Crystal & Space group & System & Functional & Remark & Result & measured \\
\hline
delafossite YCuO₂ & R3̄m & Si incorporated on the O sublattice, 1 in 14 & BEEF-vdW & - & net spin moment of the cell 2 μB; largest spin moment on one atom 0.399 μB & - \\
zinc-blende FeN & - & - & PET-OMat-S (machine-learned potential) & - & volume 9.4 Å³/atom & volume = 9.99 Å³/atom (diffraction) \\
VWSn & I4/mmm & - & PBEsol & - & lowest optical phonon at the zone centre (negative if imaginary) 59.94 cm⁻¹ & - \\
Au₂Cu₃Al₂ & C2/m & (001) face, 18.9 Å film & PET-OMAD-S (machine-learned potential) & - & surface energy 1.20 J/m2 & - \\
Nb₄Ru₅Ni & C2/m & (100) face, 13.4 Å film & r2SCAN & - & surface energy 2.74 J/m2 & - \\
palmierite-type Ba₃Nb₂O₈ & R3̄m & As incorporated on the O sublattice (2-fold site), 1 in 16 & r2SCAN & - & net spin moment of the cell 1 μB; largest spin moment on one atom 0.405 μB & - \\
ordered PbS₀.₄Te₀.₆ & C2/m & As incorporated on the Te sublattice (site 1 of 2), 1 in 9 & r2SCAN & - & lattice constant a 7.640 Å; lattice constant b 4.453 Å; lattice constant c 18.28 Å; mean distance from the doped site to its 6 nearest neighbours 2.995 Å; change in volume per atom -1.873 % & - \\
Fe₄Pt₅Ni₄ & P1̄ & - & r2SCAN & - & density of states within about 0.4 eV of the Fermi level 0.652 states/eV per atom; spin polarisation near the Fermi level -57.52 %; largest spin moment on one atom 3.346 μB & - \\
YTi2Al4 & I4/mmm & (100) surface, 10.3 Å film & HSE06 & doubtful: it includes the strain energy of another functional's geometry & surface energy 1.84 J/m2 & - \\
ordered Si₀.₇₅Ge₀.₂₅S & C2 & - & rev-vdW-DF2 & - & energy of formation -0.43 eV/atom & - \\
ZrNi₃Ge₂ & P6₃/mmc & (101̄0) face, 10.3 Å film & PBEsol & - & work function 4.71 eV & - \\
RbKAuBr₄ & Pmmm & - & r2SCAN & - & volume 36.0 Å³/atom & - \\
Ca₄Zn₃Sn & R3̄m & - & PBEsol & without LO-TO splitting & top optical phonon 190 cm-1 & - \\
hexagonal Sb2Te & P-3m1 & Cd substituting for Sb (site 3 of 3), 1 in 24 & r2SCAN+rVV10 & - & substitution energy 0.60 eV & - \\
AlB2-type HfB₂ & - & (101̄1) face, 10.6 Å film & HSE06 & - & density of states within about 0.2 eV of the Fermi level 0.197 states/eV per atom & - \\
Sr₃V₂O₈ & C2 & - & rMS-RPBEl & doubtful: it includes the strain energy of another functional's geometry & energy of formation -2.71 eV/atom & - \\
RhCo₈ & I4/mmm & - & PBEsol+SOC & - & net moment 1.52 μB/atom & - \\
Ta₄MoS₃Se₇ & Cm & N incorporated on the S sublattice (site 1 of 3), 1 in 9 & rVV10 & doubtful: the cell isn't fully relaxed & density of states within about 0.4 eV of the Fermi level 0.567 states/eV per atom & - \\
Nb6Mo5Pt & Immm & (001) surface, 20.3 Å film & HSE12 & doubtful: it includes the strain energy of another functional's geometry & surface energy 3.34 J/m2 & - \\
MoAs₂ & C2/m & (010) face, 9.8 Å film & LDA & - & calculated band gap 0.00 eV & bulk MoAs2 (C2/m): band gap = 0 eV (a metal, no gap) \\
HfTe₅ & Cmcm & - & vdW-DF3-opt1 & - & calculated gap between filled and empty levels 0.000 eV & - \\
Sc2Rh4ZnSn & R-3m & (10-10) surface, 3.8 Å film & PBEsol & - & calculated band gap 0.00 eV & - \\
ordered PtSn₀.₇₅Ge₀.₂₅Se & P1 & - & PBEsol & - & volume 20.0 Å³/atom & - \\
Ni₅O₈ & C2/m & (100) face, 4.5 Å film & PBEsol+SOC & not the ground state & ionization energy 5.60 eV & - \\